First-principles data

When galena (PbS) (Fm-3m) is calculated with r²SCAN+rVV10, the calculated minimum direct energy gap is 0.58 eV. Measurements on PbS (Fm-3m) find a smallest direct gap of 0.41 eV (rocksalt, 300 K, direct). We ran HSE06+D3 on akimotoite (magnesium metasilicate) (R-3, #148) and found that its calculated minimum direct energy gap is 8.61 eV, its density ρ is 3.91 g/cm^3 and its ΔE vs. competing phases is 60 meV/atom. Experimentally, it has a density of 3.8 g/cm³ (ilmenite, 298 K). Experimentally, MgSiO3 (enstatite, Pbca) has a band gap of 8.8 eV (300 K, normal-incidence specular reflectance). We ran HSE06 hybrid DFT on Bi14PdBr16 (P-1) and found that its calculated minimum direct energy gap is 1.55 eV. We ran HSE06 hybrid DFT on PbTa7O19 (P2) and found that its calculated minimum direct energy gap is 2.16 eV. We ran HSE06 hybrid DFT on NaLi2Sr2GaAs2Te2 (P21/c) and found that its calculated minimum direct energy gap is 1.90 eV and its calculated energy gap including spin-orbit interaction is 1.75 eV. We ran HSE06 hybrid DFT on Be6BCl3F12 (R3m, #160) and found that its calculated minimum direct energy gap is 6.49 eV. When Zn4As2Se (I-42d, #122) is calculated with HSE06 hybrid DFT, the calculated minimum direct energy gap is 1.82 eV and the calculated energy gap including spin-orbit interaction is 1.77 eV. We ran HSE06 hybrid DFT on KAgV2F12 (R-3) and found that its calculated minimum direct energy gap is 3.16 eV. When Sr3O2(SO4) (Cmc2_1, #36) is calculated with HSE06 hybrid DFT, the calculated minimum direct energy gap is 4.06 eV, the calculated energy gap including spin-orbit interaction is 4.06 eV, the density ρ is 3.75 g/cm^3 and the ΔE vs. competing phases is 88 meV/atom. We ran HSE06 hybrid DFT on MgAs2O6 (P-31m, #162) and found that its calculated minimum direct energy gap is 5.62 eV, its calculated energy gap including spin-orbit interaction is 5.47 eV, its density ρ is 5.02 g/cm^3 and its ΔE vs. competing phases is -38 meV/atom. We ran HSE06 hybrid DFT on silver tetrafluoroaurate (Cmc2_1, #36) and found that its calculated minimum direct energy gap is 2.83 eV and its calculated energy gap including spin-orbit interaction is 2.75 eV. When Li4Sr2CaSi2N6 (C2/m, #12) is calculated with HSEsol, the calculated minimum direct energy gap is 3.33 eV, the calculated energy gap including spin-orbit interaction is 3.33 eV, the density ρ is 3.66 g/cm^3 and the ΔE vs. competing phases is 12 meV/atom. We ran HSE06 hybrid DFT on beta-strontium hafnium sulfide and found that its calculated minimum direct energy gap is 2.32 eV. When Ra4BaO5 (R-3m, #166) is calculated with HSE06 hybrid DFT, the calculated minimum direct energy gap is 3.75 eV. We ran HSE06 hybrid DFT on Y4Hf3N8 (P4_132, #213) and found that its calculated minimum direct energy gap is 1.80 eV, its density ρ is 7.93 g/cm^3 and its ΔE vs. competing phases is 27 meV/atom. When InMoO4 (P-3m1, #164) is calculated with HSE06 hybrid DFT, the calculated minimum direct energy gap is 4.20 eV and the calculated energy gap including spin-orbit interaction is 4.10 eV. We ran HSE06 hybrid DFT on Ag4(SO4)Te (P2_13, #198) and found that its calculated minimum direct energy gap is 1.75 eV, its density ρ is 6.21 g/cm^3 and its ΔE vs. competing phases is -20 meV/atom. When TlGeCl3 (P2_12_12_1, #19) is calculated with HSE06 hybrid DFT, the calculated minimum direct energy gap is 4.33 eV. We ran r²SCAN+rVV10 on NaLi3TiO4 (I41/a) and found that its calculated minimum direct energy gap is 5.13 eV. We ran HSEsol on Ca6N2Te3 (R-3c) and found that its calculated minimum direct energy gap is 2.82 eV, its calculated energy gap including spin-orbit interaction is 2.73 eV, its density ρ is 4.06 g/cm^3 and its ΔE vs. competing phases is -77 meV/atom. When Rb4Nb4SbO6(B2O5)3(BO3) (P1, #1) is calculated with HSE06 hybrid DFT, the calculated minimum direct energy gap is 4.53 eV and the calculated energy gap including spin-orbit interaction is 4.48 eV. We ran HSE06 hybrid DFT on AgMg2InTe4 (I-42m, #121) and found that its calculated minimum direct energy gap is 2.06 eV and its calculated energy gap including spin-orbit interaction is 1.79 eV. We ran HSE06 hybrid DFT on Ru3Ge4As3 (Im-3m, #229) and found that its calculated minimum direct energy gap is 1.04 eV. When SrY2O4 (R3m) is calculated with HSEsol, the calculated minimum direct energy gap is 5.26 eV, the calculated energy gap including spin-orbit interaction is 5.13 eV, the density ρ is 4.83 g/cm^3 and the ΔE vs. competing phases is 99 meV/atom. Measurements on SrY2O4 (Pnma) find a band gap of 6.1 eV (vacuum-ultraviolet reflectance) and a density of 5.28 g/cm³ (polycrystal, 298 K, 98.8% dense, geometric measurement). When Na3SeS2 (P-62m, #189) is calculated with HSE06 hybrid DFT, the calculated minimum direct energy gap is 2.13 eV and the calculated energy gap including spin-orbit interaction is 1.04 eV. When In3GaO6 (R-3, #148) is calculated with HSE06 hybrid DFT, the calculated minimum direct energy gap is 3.08 eV and the calculated energy gap including spin-orbit interaction is 3.00 eV. We ran HSE06 hybrid DFT on Gd2FeN3 (Immm) and found that its calculated minimum direct energy gap is 1.38 eV. We ran HSE06 hybrid DFT on Cs2Cd3TeS3 (Pna21) and found that its calculated minimum direct energy gap is 2.84 eV and its calculated energy gap including spin-orbit interaction is 2.70 eV. When CsCuZnHfS4 (Ama2, #40) is calculated with HSE06 hybrid DFT, the calculated minimum direct energy gap is 3.34 eV. When arsenious sulfide (P2_1/c, #14) is calculated with HSE06+D3, the calculated minimum direct energy gap is 2.75 eV, the calculated energy gap including spin-orbit interaction is 2.51 eV, the density ρ is 3.75 g/cm^3 and the ΔE vs. competing phases is -30 meV/atom. Experimentally, it has a band gap of 2.7 eV (monoclinic alpha (orpiment), optical absorption) and a density of 3.49 g/cm³ (orpiment, specific gravity). Experimentally, As2S3 (phase not stated) has a smallest direct gap of 2.8 eV (single crystal, absorption). We ran HSE06 hybrid DFT on BaTm2Te4 (Pnma) (remark: 4f levels left out) and found that its calculated minimum direct energy gap is 1.34 eV and its calculated energy gap including spin-orbit interaction is 1.11 eV. When W3O7(PO4)F (P1) is calculated with HSE06+D3, the calculated minimum direct energy gap is 2.80 eV, the calculated energy gap including spin-orbit interaction is 2.49 eV, the density ρ is 5.91 g/cm^3 and the ΔE vs. competing phases is 52 meV/atom.